Calculated properties

1. As2Ba3P in P-62m: GGA-PBEsol lowest zone-centre optic mode frequency (negative when imaginary) 66.51 cm-1, mean κ_lat (T = 300 K) 1.976 W/(m·K), κL (⊥ c, 300 K) 2.006 W/(m·K), lattice thermal conductivity parallel to c (300 K) 1.915 W/(m·K), mean κ_lat of the monoisotopic crystal at T = 300 K 1.980 W/(m·K)
2. YAg intermetallic in P6_3/mmc: MACE-MPA-0 (machine-learned potential) heat of formation -0.13 eV atom⁻¹; vs measured: YAg (Pm-3m): formation enthalpy = -53.6 kJ/mol
3. cadmium lead telluride Cd4PbTe5 in R3m: r2SCANh+SOC calculated band gap Eg 1.32 eV
4. tantalum niobium silicide TaNbSi in Fmmm: PET-OMAD-S (machine-learned potential) Voigt–Reuss–Hill shear modulus 74.08 GPa, E_VRH 194.3 GPa, ν_VRH 0.311, isotropic aggregate VP 5.075 km s⁻¹, vt (polycrystal) 2.656 km s⁻¹, θD from the mean sound velocity 351.7 K
5. ZrNbMoN3 in P6322: MS-B86bl density of states within about 0.4 eV of the Fermi energy 0.299 states/eV per atom
6. CaLaNO in R3m: r²SCAN calculated Eg^dir 2.166 eV
7. Al4AsBiSb2 in R3m: r²SCAN heat of formation -0.25 eV atom⁻¹
8. ZrNb2C2 in R-3m, on the lattice of TaNb2C2: DFT-LDA density of states within about 0.2 eV of the Fermi energy 0.305 states/eV per atom
9. calcium tin arsenide Ca2Sn3As in Cm: HSE heat of formation -0.49 eV atom⁻¹
10. niobium iridium silicide NbIr3Si4 in R3: MACE-MPA-0 (machine-learned potential) average volume per atom 13.8 Å3/atom
11. B2 InPd: AM05 (remark: without LO-TO splitting) highest-frequency Γ mode without LO–TO splitting 147 cm-1
12. K3NaO10S4 in Pm: DSH calculated Eg^dir 7.130 eV